When MnFe3B4 [C2/m] is calculated with DFT (r2SCAN), the heat of formation is -0.33 eV per atom.

We ran r2SCAN+D3(BJ) on S [Pnnm] (+3% biaxial strain in the (001) plane) and found that its mh* (harmonic average over directions) is 1.287 m0, its E(ε) − E(0) is 2.727 meV/atom and its mean in-plane stress σ∥ (positive = tensile) is 0.620 GPa.

When KTlAu2I4 [I222] is calculated with hybrid DFT (HSE06), the longest center-to-vertex distance in the Tl coordination polyhedron is 4.558 Å.

We ran LMBJ on Sr2AlNbO6 [Fm-3m] (+3% biaxial strain in the (001) plane) (remark: doubtful) and found that its conduction-band effective mass is 1.34 m0.

When Pt4Ru5 [I4/mmm] (constrained to the Ag4Ru5 lattice) is calculated with mBEEF, the calculated band gap Eg is 0.00 eV.

When LaPt2Ga2 [P4/nmm] is calculated with hybrid DFT (HSE06) (remark: without LO-TO splitting), the top zone-centre optical mode is 221 cm^-1.

When CuAlW2O8 [P-3m1] is calculated with DFT (LDA) (remark: doubtful: it includes the strain energy of another functional's geometry), the heat of formation is -2.26 eV per atom.

We ran HSE06+BSE on RbCdCl2Br [P4/mmm] (-1% axial strain in the [001] direction) and found that its BSE refractive index at 589 nm is 2.021.

In experiments on unstrained KTaO3 (Pm-3m), the smallest direct gap is 4.35 eV (single crystal, spectroscopic ellipsometry). When perovskite KTaO3 (biaxial ε∥ = -1%, (110) plane) is calculated with DFT (r2SCAN), the calculated direct band gap is 3.204 eV.

We ran rev-vdW-DF2 on Zr3Pt2S7Se3 [P3m1] and found that its mean atomic volume is 21.7 A^3/atom.

We ran DFT (LDA) on SnTeSe4 [C2/m] (remark: doubtful: it relaxed to a cell whose proportions differ from the given one's by over 8%) and found that its heat of formation is -0.19 eV per atom.

We ran AM05 on La5Zn2Sn [I4/mcm] and found that its calculated band gap Eg is 0.00 eV.

As measured, unstrained C8H5ClN4 (P-1) has a volume of 11.48 Å³/atom (187 K, diffraction). We ran r2SCAN+D3(BJ) on C8H5ClN4 [P-1] (+1% biaxial strain in the (001) plane) and found that its mean atomic volume is 11.2 A^3/atom.

Experimentally, unstrained CH3N3O2S (P-1) has a volume of 11.45 Å³/atom (120 K, diffraction). When CH3N3O2S [P-1] (+3% uniaxial strain along [001]) is calculated with rVV10, the mean atomic volume is 11.2 A^3/atom.

We ran rVV10 on C18H8N4O2 [C2/m] (+2% axial strain in the [100] direction) (remark: doubtful) and found that its conduction-band effective mass is 1.32 m0.

When Ge6SSe2Te3 [C2/m] (at 1.5 GPa) is calculated with DFT (PBEsol), the mean atomic volume is 22.6 A^3/atom.

When MgHf2O5 [Cmcm] is calculated with hybrid DFT (HSE06), the calculated band gap Eg is 6.56 eV.

When C11H24Cl6Tl2Te2 [P-1] is calculated with HSE06+D3, the calculated band gap Eg is 3.56 eV.

We ran DFT (LDA) on MnAu5Ag2 [I4/mmm] (remark: doubtful) and found that its E_MCA (positive: easy axis, negative: easy plane) is -0.150 meV/atom and its magnetocrystalline anisotropy energy per unit volume (positive values favor an easy axis) is -1.501 MJ/m³.

We ran DFT (LDA) on In2Ga2SSe5 [P-3m1] (remark: doubtful: the average over energy may be far from the value at the Fermi level itself, and can even change the other way) and found that its electronic DOS in a window of about ±0.2 eV centered on the Fermi energy is 0.391 states/eV per atom.

When unstrained MgTe (F-43m) is measured, the band gap is 3.5 eV (quoted in the Experimental column of Table 1). We ran hybrid DFT (HSE06) on MgTe [Fm-3m] (+1% uniaxial strain along [001]) and found that its calculated direct band gap is 2.978 eV, its median optical transition energy is 5.150 eV, its E(ε) − E(0) is 0.652 meV/atom and its tension-positive uniaxial stress is 0.800 GPa.

We ran DFT (r2SCAN) on LiAlSe2 [I-42d] (-2.4% uniaxial strain along [100], other dimensions held) and found that its conduction-band effective mass is 0.39 m0.

When Ti2FeCu9 [P4/mmm] is calculated with DFT (r2SCAN) (remark: doubtful), the heat of formation is 0.14 eV per atom.

We ran SG4 on LaBi2 [Cmce] (remark: doubtful: it includes the strain energy of another functional's geometry) and found that its E − E(Cmcm) is 39.70 meV/atom.

We ran HSE06@PBE on MoSeTe [Cm] (-1% biaxial strain in the (100) plane) (remark: doubtful: the step to a band edge, which was taken from another method's bands, may not hold here) and found that its calculated direct band gap is 1.358 eV.

When NiV2S4 [C2/m] is calculated with MACE-MPA-0 (machine-learned potential), the bulk modulus K is 81 GPa.

We ran DFT (LDA) on ordered GaTe0.5S0.5 [P3m1] (P3m1 site ordering, fraction of unlike pairs = 17%) and found that its mean atomic volume is 24.7 A^3/atom.

When Mg3N2 [P-3m1] (biaxial ε∥ = +3%, (11-20) plane) is calculated with hybrid DFT (HSE06), the out-of-plane strain normal to (11-20) is -1.876 %.

We ran WC on KRb3Li4Te4 [I4mm] (biaxial ε∥ = -1%, (001) plane) and found that its calculated band gap Eg is 2.35 eV.

When YBiTe [P4/nmm] is calculated with DFT (PBEsol), the mean atomic volume is 28.8 A^3/atom.

When CBr2O4 [Pna21] is calculated with rVV10, the conduction-band effective mass is 2.51 m0.

We ran r2SCAN+SOC on Li6TaBiO8 [Fmm2] (-3% uniaxial strain along [010]) and found that its mean atomic volume is 9.6 A^3/atom.